compound; symmetry; case; experiment; theory; result
Pt4TiZr2Si4; Immm; -; -; DFT (r2SCAN); "length of lattice vector a 4.026 Å; b lattice parameter 6.774 Å; c-axis length 12.94 Å; density ρ 10.57 g/cm^3; average nearest-neighbor distance 2.500 Å; shortest center-to-vertex distance in the Si coordination polyhedron 2.356 Å"
Ga2In2B2AsSb5; Pmm2; at 1.5 GPa; -; DFT (r2SCAN); "length of lattice vector a 4.094 Å; b lattice parameter 12.33 Å; c-axis length 5.975 Å; density ρ 5.915 g/cm^3; average nearest-neighbor distance 2.407 Å; shortest center-to-vertex distance in the Ga coordination polyhedron 2.417 Å"
MnCdS2; Cm; (100) in-plane biaxial strain of -0.5%; -; DFT (PBEsol); "length of lattice vector a 6.853 Å; b lattice parameter 3.988 Å; c-axis length 6.874 Å; density ρ 4.327 g/cm^3; average nearest-neighbor distance 2.387 Å; shortest center-to-vertex distance in the Cd coordination polyhedron 2.494 Å"
Hf2GeSiO8; I-4; -; -; DFT (r2SCAN); "length of lattice vector a 4.780 Å; c-axis length 10.45 Å; density ρ 8.147 g/cm^3; average nearest-neighbor distance 1.781 Å; shortest center-to-vertex distance in the Si coordination polyhedron 1.659 Å; maximum first-shell bond length around silicon 1.659 Å"
YCr3Ga2; P6/mmm; -; -; DFT (PBE); "length of lattice vector a 9.058 Å; c-axis length 4.285 Å"
MnSn6; Cmcm; at 4 GPa; -; DFT (r2SCAN); "length of lattice vector a 8.859 Å; b lattice parameter 6.600 Å; c-axis length 11.41 Å; density ρ 7.637 g/cm^3; average nearest-neighbor distance 2.852 Å; shortest center-to-vertex distance in the Mn coordination polyhedron 2.769 Å"
Bi3SbTe6; R3m; -; -; r2SCAN+rVV10; "length of lattice vector a 4.370 Å; c-axis length 62.73 Å; density ρ 7.273 g/cm^3; average nearest-neighbor distance 3.085 Å"
Al4Co5Ta; P4/mmm; at a pressure of 12 GPa; -; DFT (r2SCAN); "length of lattice vector a 2.747 Å; c-axis length 14.78 Å; density ρ 8.687 g/cm^3; average nearest-neighbor distance 2.411 Å; shortest center-to-vertex distance in the Al coordination polyhedron 2.384 Å; maximum first-shell bond length around aluminum 2.417 Å"
H-type La2Si2O7; P-1; +0.8% uniaxial strain along [010]; "La2Si2O7 (P-1): a = 6.811, b = 6.866, c = 12.502 Å (single crystal, single-crystal diffraction, on the paper's own axes); unstrained La2Si2O7 (type G (pseudo-orthorhombic, P21/n), P21/c): density = 4.71 g/cm³ (powder, X-ray density)"; DFT (r2SCAN); "length of lattice vector a 6.813 Å; b lattice parameter 6.930 Å; c-axis length 12.50 Å; density ρ 5.061 g/cm^3; average nearest-neighbor distance 1.765 Å; shortest center-to-vertex distance in the O coordination polyhedron 1.600 Å"
NbFeO4; P-1; -; -; PBE+U; "length of lattice vector a 3.894 Å; b lattice parameter 6.633 Å; c-axis length 6.776 Å"
NiMg2O3; P-3m1; -; -; DFT (PBEsol); "length of lattice vector a 2.979 Å; c-axis length 7.155 Å; density ρ 4.690 g/cm^3; average nearest-neighbor distance 2.089 Å"
PtCo2PdGe2; Amm2; at a pressure of 3 GPa; -; DFT (PBEsol); "length of lattice vector a 5.150 Å; b lattice parameter 4.409 Å; c-axis length 6.969 Å; density ρ 11.85 g/cm^3; average nearest-neighbor distance 2.418 Å; shortest center-to-vertex distance in the Ge coordination polyhedron 2.392 Å"
Al4Ni2CoRh; Amm2; -; -; DFT (PBEsol); "length of lattice vector a 2.865 Å; b lattice parameter 5.693 Å; c-axis length 11.79 Å; density ρ 6.686 g/cm^3; average nearest-neighbor distance 2.481 Å"
SiBi4Te7; P-3m1; -0.75% biaxial strain in the (0001) plane; -; r2SCAN+rVV10; "length of lattice vector a 4.308 Å; c-axis length 24.64 Å; density ρ 7.367 g/cm^3; average nearest-neighbor distance 3.039 Å; shortest center-to-vertex distance in the Bi coordination polyhedron 3.048 Å; maximum first-shell bond length around bismuth 3.268 Å"
BiSc2LiO6; R3; -; -; hybrid DFT (HSE06); "length of lattice vector a 5.355 Å; c-axis length 14.37 Å; density ρ 5.609 g/cm^3; average nearest-neighbor distance 2.060 Å; shortest center-to-vertex distance in the Li coordination polyhedron 2.092 Å; maximum first-shell bond length around lithium 2.092 Å"
LaYSbBi; R3m; uniaxial strain ∥ [11-20]: -2%; -; DFT (r2SCAN); "length of lattice vector a 4.549 Å; c-axis length 22.44 Å; density ρ 7.008 g/cm^3; average nearest-neighbor distance 3.166 Å; shortest center-to-vertex distance in the Bi coordination polyhedron 3.169 Å; maximum first-shell bond length around bismuth 3.299 Å"